First-principles data

Pb<sub>2</sub>SSe (space group #2), ordered, space group P-1; PET-OMat-S (machine-learned potential); mean atomic volume 28.5 A^3/atom
W<sub>2</sub>SSe<sub>3</sub> (space group #156); GW (G0W0 from LDA) (remark: doubtful); calculated minimum vertical band gap 1.731 eV
zinc tin oxide ZnSnO<sub>2</sub> (space group #129); r2SCAN+rVV10; effective mass of electrons 0.35 m0
molybdenum tungsten oxide MoWO<sub>6</sub> (space group #99), (001)-plane biaxial strain: +1.5%; DFT-r2SCAN; lattice parameter a 5.376 Å; unit-cell parameter c 3.957 Å; volumetric mass density 5.456 g/cm3; mean nearest-neighbour distance 1.826 Å; minimum first-shell coordination distance d<sub>min</sub> of O 1.712 Å; distance from O to its farthest first-shell neighbor 1.920 Å
PtNi3Ge4 (space group Pm), +4.5% biaxial strain in the (001) plane; PET-OMat-S (machine-learned potential); energy relative to the unstrained structure 28.46 meV/atom; mean biaxial stress (tension positive) 6.551 GPa
PdHg2Zn (space group Pmm2), +3% biaxial strain in the (001) plane, other dimensions held; DFT-PBEsol; electronic density of states near the Fermi level (within about 0.2 eV) 0.364 states/eV per atom; mean biaxial stress (tension positive) 5.688 GPa
zinc-blende aluminum nitride; DFT (LDA); mean atomic volume 10.3 A^3/atom; vs experiment: AlN (P63mc): volume 10.43 Å³/atom (diffraction)
cadmium aluminum thallium telluride CdAlTlTe<sub>4</sub> (space group #82), at the lattice parameters of CdAlInTe<sub>4</sub>; DFT-PBE; calculated minimum vertical band gap 0.553 eV